[MACE-MPA-0 (machine-learned potential)] Li₅SbO₄ in C2/m: volume per atom = 11.4 Å3/atom
[HSE06] AlCu₂Ca in R3̄m: volume per atom = 19.8 Å3/atom
[HSEsol] IrGe in P6₃mc: volume per atom = 20.1 Å3/atom [measured: IrGe (Pnma): volume 15.37 Å³/atom (diffraction)]
[OFR2] δ-molybdenum monocarbide: volume per atom = 10.3 Å3/atom
[rVV10] V₅S₂ in I4/mmm: volume per atom = 14.6 Å3/atom
[r2SCAN+SOC] In2GaAl2P5 in I-4m2: volume per atom = 22.4 Å3/atom
[LDA] NbLi₇O₆ in R3: volume per atom = 8.9 Å3/atom
[BEEF-vdW] MgZnPt6 in Fm-3m, -1.6% biaxial strain in the (111) plane: volume per atom = 15.4 Å3/atom
[HSE06] CoZrGe in Pnma, -2% uniaxial strain along [010]: volume per atom = 15.1 Å3/atom
[PBEsol] CoCeSb₂ in P4/nmm, +0.8% biaxial strain in the (110) plane: volume per atom = 22.0 Å3/atom
[MS2] Nb₂SrK₂O₇ in I4/mmm (remark: doubtful: the pseudopotential, basis or grid may have caused an error): volume per atom = 14.7 Å3/atom
[PET-OMat-S (machine-learned potential)] Ir₄FeSr₂Ge₃ in P4̄m2, +0.75% uniaxial strain along [110]: volume per atom = 19.0 Å3/atom